Calculated properties

According to MACE-MPA-0 (machine-learned potential), rhombohedral PbZn3S3Te [R3m] has a formation enthalpy of -0.57 eV/atom.

According to EAM (force field), trigonal Fe7Co2 [P-3m1] (+1.5% biaxial strain in the (0001) plane, other dimensions held) has a strain energy of 6.872 meV per atom and a mean in-plane stress (negative in compression) of 6.112 GPa.

At the PBEsol+DMFT level, tetragonal Pd9Ni2Au [P4/mmm] (at 6 GPa) shows a calculated band gap of 0.00 eV.

At the WC level, rhombohedral TiTaCo3Ir [R3m] shows a magnetic moment of 0.14 Bohr magnetons per atom.

At the rev-vdW-DF2 level, trigonal CdTe [P-3m1] shows a mean NN distance of 2.853 angstrom, a unit cell dimension a of 4.627 angstrom and a mean bond length between the Cd site and its 7 nearest neighbours of 3.097 angstrom.

At the EAM (force field) level, rhombohedral CoPtCu5 [R3m] shows a lowest ω_opt(Γ) (< 0 if imaginary) of 36.86 cm⁻¹.

At the DFT (r2SCAN) level, monoclinic LiAgHgSiTe4 [Pc] shows a calculated smallest valence-to-conduction band gap at the same k-point of 0.879 eV.

At the DFT (PBEsol) level, trigonal NaCrS2 [P-3m1] shows an elastic constant C44 of 30.65 GPa, a largest local spin magnetic moment μ_spin of 2.802 Bohr magnetons, a VRH Poisson's ratio of 0.254, a longitudinal wave speed cL in a polycrystal of 5.933 km/s, a transverse elastic wave velocity in the polycrystal of 3.406 km/s and a Debye characteristic temperature from elastic data of 434.0 K. Experiment gives NaCrS2 (O3-type layered, rhombohedral, R-3m) an ordered moment of 3 μB (for Cr, quoted experimental value).

According to MS-PBEl, tetragonal Au5Zn3 [P4/mmm] has a D(E) averaged from about 0.2 eV below to about 0.2 eV above EF of 0.234 states/eV per atom.

According to DFT (r2SCAN), orthorhombic Y4Pt3Ga [Pmm2] (-1% biaxial strain in the (001) plane) has a D(E) averaged from about 0.2 eV below to about 0.2 eV above EF of 0.691 states/eV per atom, a strain energy of 1.775 meV per atom and a mean in-plane stress (negative in compression) of -1.254 GPa.

At the DFT (PBEsol) level, tetragonal Rh4AuCd3 [P4/mmm] (on the lattice of Rh4AuIn3) shows a D(E) averaged from about 0.2 eV below to about 0.2 eV above EF of 1.293 states/eV per atom.

According to OFR2, tetragonal Ti2CrN3 [I4/mmm] (-2.25% biaxial strain in the (001) plane) has a D(E) averaged from about 0.2 eV below to about 0.2 eV above EF of 0.332 states/eV per atom, a degree of spin polarisation around EF of -26.95 %, a largest local spin magnetic moment μ_spin of 2.124 Bohr magnetons, a strain energy of 20.99 meV per atom and a mean in-plane stress (negative in compression) of -17.42 GPa.

At the r²SCAN+D3(BJ) level, monoclinic Nb3VS10 [Pm] shows a formation enthalpy of -0.86 eV/atom.

At the rSCAN level, rhombohedral Cs4CdIn2Cl12 [R-3m] (on the lattice of Cs4CdBi2Cl12) shows a CBM effective mass of 0.40 m_e.

According to BEEF-vdW, tetragonal Mn2NiZnC [P4/mmm] (spins parallel) has a largest local spin magnetic moment μ_spin of 2.246 Bohr magnetons.

At the PET-OMAD-S (machine-learned potential) level, Be2Zn3S4Te [R3m] shows an elastic constant C44 of 32.85 GPa, a VRH Poisson's ratio of 0.286, a longitudinal wave speed cL in a polycrystal of 5.461 km/s, a transverse elastic wave velocity in the polycrystal of 2.991 km/s and a Debye characteristic temperature from elastic data of 373.5 K.